When tetragonal CoCuTi2 in P4/mmm, no. 123 is calculated with MACE-MPA-0 (machine-learned potential), the lowest optical-branch frequency at the BZ center (negative for an imaginary mode) is 57.82 cm^-1. We ran PBEsol+D3(BJ) on monoclinic Al3As3InN in Cm, no. 8 and found that its theoretical band gap Eg is 0.43 eV. We ran SevenNet-l3i5 (machine-learned potential) on orthorhombic B2Mn2TiV in Fmm2, no. 42 and found that its V/N is 9.9 Å³/atom. We ran DFT (r2SCAN) on brannerite-type O6V2Zn (at 8 GPa) and found that its V/N is 10.3 Å³/atom. Experimentally, O6V2Zn (C2) at ambient pressure has a volume of 11.07 Å³/atom (diffraction). We ran DFT (r2SCAN) on monoclinic Fe5O8P in C2, no. 5 and found that its largest local spin magnetic moment μ_spin is 3.690 μB. When cubic CaKO6TaZr in F-43m, no. 216 is calculated with DFT (PBEsol), the theoretical lowest direct bandgap is 2.689 eV. We ran DFT (r2SCAN) on LuMn2Si2 in I4/mmm and found that its density of states N(E) averaged over approximately EF ± 0.2 eV is 0.535 states/eV per atom, its spin polarization near the Fermi level is -28.48 % and its largest local spin magnetic moment μ_spin is 2.425 μB. We ran DFT (PBEsol) on R8 Sn and found that its density ρ is 6.524 g/cm3, its mean nearest-neighbor separation is 2.849 Å, its a-axis lattice constant is 11.28 Å, its c-axis length is 6.580 Å and its d_min(Sn–any atom) is 2.849 Å. In the lab, Sn (A5, I41/amd) shows a density of 7.3 g/cm³ (298 K). When a free-standing 2D crystal of AlCl3 is calculated with GLLB-SC, the electron effective mass is 1.39 m_e. We ran DFT (r2SCAN) on rhombohedral Cd3Mg2Te5 in R3m, no. 160 (-1% uniaxial strain along [0001]) and found that its electron effective mass is 0.13 m_e. We ran DFT (PBE) on cubic Mg4N4Zr in P-43m, no. 215 (+1% biaxial strain in the (001) plane) and found that its electron effective mass is 0.38 m_e. We ran DFT (r2SCAN) on Ba2TiSnO6 in Pmm2 (remark: doubtful: it includes the strain energy of another functional's geometry) and found that its E_form is -2.95 eV atom⁻¹. When rhombohedral AlGa5InSb7 in R3m, no. 160 (+2.4% biaxial strain in the (10-10) plane, other dimensions held) is calculated with PET-MAD-S 1.6 (machine-learned potential), the strain energy Es is 11.71 meV atom⁻¹ and the mean in-plane stress σ∥ (positive = tensile) is 2.487 GPa. We ran SCAN on Au3Pd4Sn2 in P-3m1 and found that its E_form is -0.06 eV atom⁻¹. When 3C-Ag is calculated with DFT (r2SCAN), the V/N is 17.3 Å³/atom. In the lab, it shows a volume of 17.06 Å³/atom (diffraction). We ran DFT (r2SCAN) on layered Li2MnO3 and found that its net magnetic moment μ is 0.00 μ_B/atom.